Calculated properties

MACE-MPA-0 (machine-learned potential) predicts that YMn2Ge2C (P4/mmm) has a bulk modulus of 144 GPa.
BKS (force field) predicts that alpha-quartz SiO2 (P3221) has an energy relative to the rutile structure of 50.71 meV/atom.
PBEsol predicts that FeCoPtNi (Pmmm) has a longest distance from Co to its first shell of neighbours of 2.577 Å.
PBE gives cubic perovskite SrNbO3 (-1.2% equibiaxial strain in (001)) a density of 5.756 g/cm³, a mean distance to the nearest neighbour of 2.181 Å, a shortest distance from Sr to its first shell of neighbours of 2.838 Å, a longest distance from Sr to its first shell of neighbours of 2.866 Å and a strain normal to the (001) plane of 0.776 %.
HSEsol gives rhombohedral CsGeBr3 (R3m) a computed band gap of 0.84 eV.
MACE-MPA-0 (machine-learned potential) gives Al4GeO8 (C2/m) a formation energy of -2.86 eV/atom.
PBE predicts that Mg2ZnO3 (P-3m1) (-2.4% equibiaxial strain in (0001)) has a mean electronic relative permittivity of 3.670, a long-wavelength refractive index (mean over directions) of 1.916 and a birefringence (extraordinary less ordinary index) of 0.003.
r2SCAN predicts that NaMnPbO4 (Cmcm) has a computed gap between filled and empty bands at the mesh's k-points, which can be wider than the band gap (0 if under 0.1 eV) of 0.66 eV.
PBEsol predicts that ZrVSi2 (Pmc2_1) has a volume of 15.2 Å³/atom.
PBEsol predicts that RuB2 (Pmmn) (+2% uniaxial strain along [001], other dimensions held) has a density of states within about 0.2 eV of the Fermi level of 0.219 states/eV per atom, an energy relative to the unstrained cell of 7.865 meV/atom and a uniaxial stress, positive in tension of 13.78 GPa.
PBEsol gives Sn2GeC (I212121) a volume of 20.9 Å³/atom.
PBEsol predicts that a free-standing 2D crystal of HfVS4 (ΔL/L0 = +1.6% along the in-plane direction orthogonal to a shortest lattice vector, other dimensions clamped) has a work function of 5.80 eV.
PET-MAD-S 1.6 (machine-learned potential) gives W3MoS12 (P4/mmm) an elastic constant C44 of 14.15 GPa.
PBE predicts that BeAl (P-6m2) has a density of states within about 0.2 eV of the Fermi level of 0.368 states/eV per atom and a mean Fermi velocity of 12.13 10⁵ m/s.
SevenNet-0 (machine-learned potential) gives LaLuCO (R3m) a volume of 16.6 Å³/atom.
PBE gives NaAgCl2 (P4/mmm) a volume of 22.5 Å³/atom.
LDA predicts that Y3InN4 (Pm-3m) (on the lattice of Sc3InN4) has a mean distance to the nearest neighbour of 2.240 Å and a mean distance from the Y site to its 6 nearest neighbours of 2.240 Å.
PBEsol predicts that Sr2PbHfO6 (Fm-3m) has a volume of 14.4 Å³/atom.
PET-OMat-S (machine-learned potential) gives Nb5S4 (I4/m) a volume of 17.5 Å³/atom.
PBEsol predicts that glaserite-type K3NaSe2O8 (P-3m1) has a volume of 15.9 Å³/atom. As measured, it has a volume of 16.29 Å³/atom (diffraction).
PBEsol predicts that Rb2MnTe2 (Ibam) has a longest distance from Mn to its first shell of neighbours of 2.719 Å.
PBE predicts that AlB2 (P6/mmm) has a density of states at the Fermi level of 0.125 states/eV per atom.
rigid-ion Morse (force field) predicts that LiNbO3-type MgSiO3 (-0.8% [1-100] uniaxial strain) (remark: without LO-TO splitting) has a highest zone-center phonon frequency of 952 cm-1. Measurements on unstrained MgSiO3 (R-3) find a highest zone-centre phonon of 802 cm⁻¹ (powder, 293 K, Raman spectroscopy).
TASK predicts that Al4S3Se3 (P2/m) (remark: doubtful) has a hole mass (harmonic mean over directions) of 0.523 m_e.
LDA predicts that ZrCu (P-6m2) has a formation energy of 0.20 eV/atom.
PBEsol predicts that a free-standing 2D crystal of SnO has an electron affinity of 2.81 eV.
revTPSS gives Ti5C2N3 (I4/mmm) (+0.5% biaxial strain in the (110) plane) a density of states within about 0.2 eV of the Fermi level of 0.331 states/eV per atom.
PBE+D3(BJ) predicts that 1T-TiSe2 (P-3m1) (-3.6% equibiaxial strain in (0001)) (remark: without LO-TO splitting) has a highest zone-center phonon frequency of 329 cm-1.
SevenNet-l3i5 (machine-learned potential) predicts that BaSnHf2O6 (P4/mmm) (remark: without LO-TO splitting) has a highest zone-center phonon frequency of 708 cm-1.
rVV10 predicts that ScSnGeSbSe5 (P3m1) (-1% equibiaxial strain in (0001)) has a mean electron effective mass of 0.55 m_e.
PBEsol gives Au2Cu2InAl (P-6m2) (remark: doubtful: it includes the strain energy of another functional's geometry) a formation energy of -0.09 eV/atom.
PBE gives Pb2HfSnO6 (P4/mmm) a hole mass (harmonic mean over directions) of 1.701 m_e.